First-principles data

compound  symmetry  system  method  remark  volume per atom [Å^3/atom]  experimental value
Sn7Ge3PbSi  P3m1  at 4.5 GPa  PET-OMat-S (machine-learned potential)  -  29.6  -
Hf3Ge3N8  R-3m  -  SevenNet-l3i5 (machine-learned potential)  -  11.9  -
ordered Cd0.75Zn0.25S  P3m1  -  PBEsol  -  23.3  -
SrCaMg4P2As2  Cm  -  PBEsol  -  22.8  -
D022 Ni3Mo  -  -  r2SCAN  -  11.6  Ni3Mo (Pmmn): volume = 11.90 Å³/atom (diffraction)
Be2AgNaSb2  C2/m  -  r2SCAN  doubtful: this method may have relaxed the cell to another structure than the given one  21.1  -
ZnO  P3m1  -  vdW-DF-cx  -  11.9  ZnO (P63mc): volume = 11.80 Å³/atom (diffraction)
Sn3S4Se2  C2/m  -3% uniaxial strain along [010]  rVV10  -  24.6  -
NaBrCl2  P63/mmc  -  PBEsol  -  30.0  -
AlB3N4  Cm  -0.8% uniaxial strain along [100]  vdW-DF-C09  -  8.5  -
ordered K0.5Rb1.5Sr2BiAs  Imm2  -  HSE06  -  43.8  -
Al5N2P2Sb  R3m  -  PET-OMat-S (machine-learned potential)  -  17.5  -
half-Heusler FeTaSb  -  +1.6% biaxial strain in the (111) plane  MS1  -  17.3  -
PtSnTiS6  R3  +2.4% biaxial strain in the (0001) plane  vdW-DF-C09  -  20.4  -
Zn2TaMg  Fm-3m  -  BEEF-vdW  -  16.8  -
double perovskite MgBa2TeO6  -  -  MACE-MPA-0+D3(BJ) (machine-learned potential)  -  13.7  -